Calculated properties

| compound | symmetry | case | experimental value | theory | remark | result |
|---|---|---|---|---|---|---|
| ordered MgSi₀.₅Ge₀.₅P₂ | I-4, No. 82 | - | - | SG4 | - | formation enthalpy -0.3 eV per atom |
| TaPt6Al | P4/mmm | - | - | AM05 | - | calculated energy gap 0.0 eV |
| GaKSbH | R3m, No. 160 | - | - | LDA | - | atomic volume 24 Å3/atom |
| SnCuCa₂N | P4/mmm, No. 123 | - | - | MACE-MPA-0 (machine-learned potential) | - | formation enthalpy -0.5 eV per atom |
| ordered Cs₀.₅K₀.₅MgAs | P4mm, No. 99 | - | - | vdW-DF2 | - | hole effective mass (harmonic mean over directions) 0.656 m_e |
| SrTlB2O6 | R-3 | - | - | HSE06 | - | atomic volume 13 Å3/atom |
| AuPt₂Mg₃ | P4/mmm, No. 123 | -0.75% biaxial strain parallel to (110) | - | r²SCAN | - | lowest q = 0 optical phonon frequency ν_opt (minus sign if imaginary) 60.45 cm⁻¹ |
| PbSrSO₆ | P312, No. 149 | - | - | GGA-PBEsol | - | elastic modulus C33 109.8 GPa; elastic modulus C44 36.84 GPa; Hill-averaged Poisson ratio 0.316; polycrystalline P-wave velocity 5.129 km/s; polycrystalline shear wave velocity 2.660 km/s; Debye temperature from elastic constants 373.4 K |
| CaPtSiGe2 | I4mm | - | - | PET-OMat-S (machine-learned potential) | - | lowest q = 0 optical phonon frequency ν_opt (minus sign if imaginary) 95.55 cm⁻¹ |
| Sc3Ag2Zn3 | P-62m | - | - | HSE06 | - | formation enthalpy -0.2 eV per atom |
| Al₂InSe₃ | C2/m, No. 12 | - | - | DD-r2SCANH | - | calculated energy gap 2.6 eV |
| Mo₂W₅Nb | I4/mmm, No. 139 | - | - | GGA-PBEsol | - | elastic modulus C33 508.8 GPa; elastic modulus C44 118.7 GPa; Hill-averaged Poisson ratio 0.301; polycrystalline P-wave velocity 5.470 km/s; polycrystalline shear wave velocity 2.918 km/s; Debye temperature from elastic constants 386.9 K |
| CuPdRuNb | Pmmm, No. 47 | - | - | LDA | - | mean density of states in a window of roughly ±0.2 eV centred on EF 0.263 states/eV per atom; Fermi-surface average of vF 4.611 10⁵ m/s |
| ordered Mg₀.₇₅Zn₀.₂₅O | P4/mmm, No. 123 | - | - | HSE06 | doubtful: it includes the strain energy of another functional's geometry | formation enthalpy -2.5 eV per atom |
| MnIrCaSi₂ | I-4m2, No. 119 | - | - | r²SCAN | without LO-TO splitting | highest Γ-point phonon frequency 392 cm⁻¹ |
| ordered In₀.₅Al₀.₅Te | C2/m, No. 12 | - | - | GAM | doubtful: it relaxed to a cell whose proportions differ from the given one's by over 8% | atomic volume 32 Å3/atom |
| ordered K₀.₅Na₀.₅CsSe | P4mm, No. 99 | - | - | r²SCAN | - | hole effective mass (harmonic mean over directions) 1.783 m_e; median optical transition energy 5.329 eV |
| gallium sesquioxide | R3m, No. 160 | - | Ga2O3 (C2/m): shear modulus = 79.9 GPa (single crystal, resonant ultrasound spectroscopy), Poisson's ratio = 0.31 (single crystal, resonant ultrasound spectroscopy); Ga2O3 (β, C2/m): Young's modulus = 228 GPa (single crystal) | r²SCAN | - | shear modulus (VRH average) 83.51 GPa; polycrystalline Young's modulus (Hill) 221.5 GPa; structural energy difference relative to the C2/m form 82.54 meV per atom; Hill-averaged Poisson ratio 0.326; polycrystalline P-wave velocity 7.308 km/s |
| Na₂SICl₃Br₂ | Fmm2, No. 42 | - | - | HSE06 | - | calculated energy gap 2.1 eV |
| MgLa2GeO6 | R-3 | - | - | WC | - | calculated energy gap 4.4 eV |
| BaRbSb | F-43m, No. 216 | - | - | GGA-PBEsol | - | lowest q = 0 optical phonon frequency ν_opt (minus sign if imaginary) 78.97 cm⁻¹; birefringence (ne − no) 0.000 |
| ordered TiSi₀.₇₅Ge₀.₂₅Se | I-42m, No. 121 | in the Ti₄Si₃GeTe₄ lattice | - | GGA-PBEsol | doubtful: differences from other cells or methods may come from unequal k-meshes, smearings or other settings | lowest q = 0 optical phonon frequency ν_opt (minus sign if imaginary) 93.24 cm⁻¹ |
| germanium carbide | Imm2, No. 44 | - | - | GFN1-xTB (tight binding) | - | calculated direct band gap 1.135 eV |
| Ge₃C | P-3m1, No. 164 | - | - | LDA | without LO-TO splitting | highest Γ-point phonon frequency 639 cm⁻¹ |